When Ti3VO6 in No. 6 (uniaxial strain ∥ [010]: +1%) is calculated with DFT-PBEsol, the d_max from O to its first coordination shell is 2.145 Å and the avg. transverse strain ε_T is -0.241 %.

When Mg2SnPBr3 in No. 123 is calculated with DFT (LDA), the a is 5.561 Å, the lattice parameter c is 5.491 Å, the ρ is 4.283 g cm⁻³ and the average nearest-neighbor distance is 2.750 Å.

We ran MACE-MPA-0 (machine-learned potential) on Mg2BiSb3O12 in No. 35 and found that its bulk elastic modulus is 148 GPa.

We ran DFT-PBEsol on ZrN in No. 194 (uniaxial strain ∥ [0001]: +0.5%) and found that its density of states N(E) averaged over approximately E_F ± 0.2 eV is 0.271 states/eV per atom.

When NaGa4 in No. 139 (+1% strain along [001], no Poisson relaxation) is calculated with DFT-PBEsol, the average nearest-neighbor distance is 2.702 Å, the shortest Ga nearest-neighbour distance is 2.507 Å and the d_max from Ga to its first coordination shell is 2.632 Å.

When a sheet of CoRhS2Br2 (on the lattice of CoCrS2Br2) is calculated with DFT (LDA), the density of states N(E) averaged over approximately E_F ± 0.2 eV is 0.248 states/eV per atom.

When TaVO5 in No. 12 is calculated with PET-MAD-S 1.6 (machine-learned potential), the volume per atom is 17 Å^3/atom. When TaVO5 (Pnma) is measured, the volume is 16.19 Å³/atom (diffraction).

When YAlO3 in No. 156 is calculated with PBE+D3(BJ), the E_f is -3.1 eV per atom. In experiments on YAlO3 (perovskite, Pnma), the formation enthalpy is -1813.4 kJ/mol (298 K).